First-principles data

When a neutral P-on-Ga antisite (site 4 of 4) in InGa4P4As [R3m] (30-atom cell) is calculated with PBE0+SOC, the calculated widest gap near the Fermi level is 1.011 eV and the calculated gap between filled and empty levels is 1.011 eV. We ran HISS on a (110)-oriented slab of CuHfSc₂ (ca. 9 Å thick, in the ordered crystal's own setting) and found that its calculated band gap is 0.00 eV. We ran WC on Mg₂HgSeSTe [Cm, #8] (remark: doubtful: it includes the strain energy of another functional's geometry) and found that its formation energy is -0.90 eV/atom. We ran r2SCAN on a neutral niobium monovacancy in W₆NbTa [Cmmm, #65] (relative to the pure elements, supercell of 32 atoms) and found that its formation energy is 4.80 eV. When Al₃GaInY₂N₇ [Cm, #8] is calculated with HSE06, the energy of mixing from In3GaAl3N7 and Y3GaAl3N7 in the Cm structure is -0.308 meV/atom. We ran PBEsol on CrFe5Al4 [P4/mmm] and found that its calculated band gap is 0.00 eV. We ran r2SCAN+D3(BJ) on Mg substituting for Ti in TiS2 [P-3m1] (1 in 9) and found that its density of states within about 0.4 eV of the Fermi level is 0.276 states/eV per atom. We ran HSE06 on a neutral yttrium monovacancy in YLaO₃ [P6̄m2, #187] (relative to the pure elements, supercell of 45 atoms) (remark: doubtful: it includes the strain energy of another functional's geometry) and found that its formation energy is 14.19 eV. We ran HSE03 on the (100) surface of MgCd2SSe2 [Cmc21] (12.6 Å film) and found that its ionization potential is 6.68 eV. We ran HSE06 on the (10-10) surface of BaTlSb [P63mc] (16.7 Å film) and found that its calculated band gap is 0.76 eV. We ran PBEsol on Al₇Cu₂Ni₃Pt₂ [Amm2, #38] and found that its density of states within about 0.4 eV of the Fermi level is 0.270 states/eV per atom. We ran HSEsol on Ge2Si2C [Imm2] and found that its density of states within about 0.4 eV of the Fermi level is 0.046 states/eV per atom. When manganese on the tin site in chalcopyrite SnZnSb₂ (dopant: Mn, 25%) is calculated with rMS-RPBEl (remark: doubtful: the moment doesn't fit the electron count, so bands are partly filled on this k-mesh), the net spin moment of the cell is 3.658 μB and the largest spin moment on one atom is 4.006 μB. We ran HSE06 on the (110) surface of Nb5Mo3 [P4/mmm] (11.3 Å film) and found that its calculated band gap is 0.00 eV. In experiments on TaLi3O4 (C2/c), a = 8.508, b = 8.516, c = 9.338 Å (diffraction, on the paper's own axes). We ran HSE06 on β-TaLi₃O₄ [C2/c, #15] and found that its lattice constant a is 8.499 Å, its lattice constant b is 8.509 Å, its lattice constant c is 9.273 Å and its β of the conventional cell is 117.1 °. We ran HSE06 on Sn substituting for Si (5-fold site) in BaPdSi3 [I4mm] (1 in 15) and found that its density of states within about 0.4 eV of the Fermi level is 0.286 states/eV per atom.